First-principles data

2H-aluminium nitride, uniaxial strain ε = -1% along [0001]; DD-r2SCANH; calculated smallest direct gap: 6.543 eV [lab value: unstrained AlN (wurtzite, P63mc): band gap = 6.0 eV (300 K)]
triclinic HgGaBr4 (P-1), at 4.5 gigapascals; evGW0@PBEsol; calculated smallest direct gap: 4.024 eV
tetragonal LiBeP (P4/nmm), uniaxial strain ε = +1.5% along [001]; LDA; calculated smallest direct gap: 1.736 eV
Cs2MgGeCl6 (Fm-3m); HSE12; calculated smallest direct gap: 4.702 eV; reciprocal of the direction-averaged inverse hole effective mass: 1.289 m0
triclinic Pb2HgSeTe2 (P1); r2SCAN+rVV10; calculated smallest direct gap: 1.042 eV
rhombohedral LaAuO2 (R-3m), (0001) biaxial strain, ε = +1%; PBEsol; calculated smallest direct gap: 2.434 eV
monoclinic Ba2SrMg2P4 (C2/m); M06-SX; calculated smallest direct gap: 0.980 eV
ilmenite-type MgGeO3 (R-3), +0.5% uniaxial strain along [0001]; PBEsol+D3(BJ); calculated smallest direct gap: 4.061 eV [lab value: unstrained MgGeO3 (Pbca): optical gap = 5.68 eV (polycrystal, 295 K, diffuse reflectance)]
tetragonal HfS2 (hafnium(IV) sulfide) (I4/m); HISS; calculated smallest direct gap: 2.583 eV
tetragonal RbNaLi2S2 (P4mm); HSE12; calculated smallest direct gap: 3.680 eV
trigonal Cd4Hg2STe5 (P3m1), (0001) biaxial strain, ε = +1%; HSE06; calculated smallest direct gap: 0.437 eV; strain energy per atom: 1.623 meV/atom; average in-plane stress (tensile positive): 0.744 GPa
tetragonal gamma-lithium aluminium oxide; rev-vdW-DF2; calculated smallest direct gap: 4.837 eV
rhombohedral Sc2In2AlN5 (R3m); DD-r2SCANH; calculated smallest direct gap: 3.607 eV
trigonal Be3CdZn2S6 (P3m1); HSE06; calculated smallest direct gap: 3.022 eV
rhombohedral B2AsSb (R3m), +2.4% biaxial strain parallel to (0001), zero out-of-plane strain; HSE06; calculated smallest direct gap: 1.678 eV
monoclinic Zn2TeSe (Cm), +2.4% biaxial strain parallel to (001), zero out-of-plane strain; DD-RSH-CAM+SOC; calculated smallest direct gap: 2.237 eV [lab value: unstrained ZnSe0.5Te0.5 (alloy, F-43m): band gap = 2.12 eV]